When rhombohedral Rb4MnF6 (space group R-3c) is calculated with r²SCAN+U, the closest Mn–F contact distance is 2.14 Å and the closest Rb–F contact distance is 2.72 Å.
We ran r²SCAN+rVV10 on orthorhombic ordered Rb0.5Li0.5LaSe2 (space group Cmcm) and found that its E_hull is 4 meV per atom, its E_coh is 4.76 eV per atom and its ρ_calc is 4.74 g/cm^3.
When tetragonal ordered Hg0.5Cd0.5Te (space group I-42d) is calculated with GW (G0W0@r²SCAN), the theoretical smallest direct gap is 0.73 eV, the Z_VBM is 0.72, the quasiparticle renormalization factor Z at the CBM is 0.75, the theoretical E_g (with SOC) is 0.48 eV and the theoretical direct band gap with SOC is 0.48 eV.
We ran r²SCAN on tetragonal BaPt2Au4 (space group I4/mmm) and found that its formation energy is -0.4 eV per atom.
When orthorhombic La2AlSi (space group Pmc21) is calculated with r²SCAN, the formation energy is -0.7 eV per atom.
We ran r²SCAN+U+rVV10 on monoclinic molybdenum pentafluoride (space group C2/c) and found that its average volume per atom is 14 A^3/atom. In the lab, MoF5 (C2/m) shows a volume of 14.65 Å³/atom (diffraction).
When rhombohedral TiVS3 (space group R-3) is calculated with r²SCAN, the electron effective mass m_n* (density of states) is 3.5 m_0, the conduction band effective density of states N_c at 300 K is 1.6e+20 cm⁻³, the gap to the next-higher conduction band in the same spin channel is 0.02 eV, the m_h* is 0.93 m_0, the m_h* (DOS) is 3.3 m_0 and the hole effective density of states (Nv) at 300 K is 1.5e+20 cm⁻³.
When hexagonal Ta12P7 (space group P-6) is calculated with r²SCAN, the average QTAIM charge of Ta is 0.94 e and the average QTAIM charge of P is -1.61 e.
When C11H15Cl2NO6 (space group P-1) is calculated with r²SCAN+rVV10 shifted to the HSE06 gap, the theoretical onset–gap separation (E_onset − E_gap) is 0.01 eV, the threshold energy for direct absorption of 10 per micrometer is 2.52 eV, the direct optical absorption coefficient α at λ = 589 nm is 0.00 per μm and the ideal solar cell efficiency η (thickness L = 0.5 μm, direct absorption) is 7.5 %.
When Rb2LiCrO4 (space group Fddd) is calculated with r²SCAN+U, the average QTAIM charge of Rb is 0.88 e, the average QTAIM charge of Li is 0.87 e, the average QTAIM charge of Cr is 2.02 e and the average QTAIM charge of O is -1.16 e.
We ran r²SCAN+U on rhombohedral SrNi4O8 (space group R-3m) and found that its antiferromagnetic-to-paramagnetic transition temperature is 3.6 K, its magnetic ordering temperature in the mean-field approximation is 6.5 K, its Weiss constant θ is -13 K and its spin-wave bandwidth is 2.5 meV.
When trigonal BaVTeO6 (space group P-31c) is calculated with HSE06, the theoretical band gap is 3.2 eV.
We ran r²SCAN+rVV10 on monoclinic OsBr6F2 (space group P21/c) and found that its net magnetic moment μ is 0.0 μB per atom.
We ran r²SCAN on rhombohedral AgZr4S8 (space group R-3m) and found that its unscreened Drude ħω_p is 2.10 eV, its smallest principal Drude plasma energy ħω_p is 0.80 eV, its first (lowest) plasmon energy is 0.89 eV, its width of the transparency window above the plasmon is 1.01 eV, its total solar absorptance of an opaque surface is 72 % and its fraction of daylight transmitted by a 10-nm-thick film is 50 %.
We ran r²SCAN on orthorhombic BaMg2Zn6 (space group Immm) and found that its formation energy is -0.1 eV per atom.
We ran r²SCAN on monoclinic ScIn3S6 (space group P21/m) and found that its conduction-band effective mass is 1.20 m_0.